PBE run on cubic SrSnO3 (Pm-3m) finished: volume per atom = 13.9 Å³/atom [experimental value: SrSnO3 (Pnma): volume 13.13 Å³/atom (diffraction)]
PBEsol run on LuLaO3 (P3m1, trigonal) finished: volume per atom = 14.3 Å³/atom
SevenNet-0 (machine-learned potential) run on WGeSi (Cm, monoclinic), under uniaxial strain of +3% in the [010] direction finished: volume per atom = 14.8 Å³/atom
PBE+U run on CrTl2F5 (Cmcm, orthorhombic) finished: volume per atom = 20.5 Å³/atom
PBEsol run on Pb4CGe3 (Amm2, orthorhombic) finished: volume per atom = 27.9 Å³/atom
LDA run on Be2Si (Fm-3m), -0.5% biaxial strain in the (001) plane finished: volume per atom = 11.7 Å³/atom
PBE+D3(BJ) run on wurtzite GaP (P63mc, hexagonal), (11-20) biaxial strain, ε = +3% finished: volume per atom = 21.6 Å³/atom [experimental value: unstrained GaP (F-43m): volume 20.24 Å³/atom (diffraction)]
PBEsol run on ordered AlAs0.5Sb0.5 (C222, orthorhombic), under uniaxial strain of -4.5% in the [100] direction finished: volume per atom = 25.6 Å³/atom
SevenNet-0 (machine-learned potential) run on Mg3CdN (Pm-3m) finished: volume per atom = 17.2 Å³/atom
GFN1-xTB (tight binding) run on ordered Ge0.25Si0.75 (P2/m, monoclinic), under uniaxial strain of +0.5% in the [100] direction finished: volume per atom = 22.6 Å³/atom
PBEsol+D3(BJ) run on wurtzite GaN (P63mc, hexagonal) finished: volume per atom = 11.3 Å³/atom [experimental value: volume 11.52 Å³/atom (diffraction)]
rev-vdW-DF2 run on TiSi2C3 (P3m1, trigonal) finished: volume per atom = 10.9 Å³/atom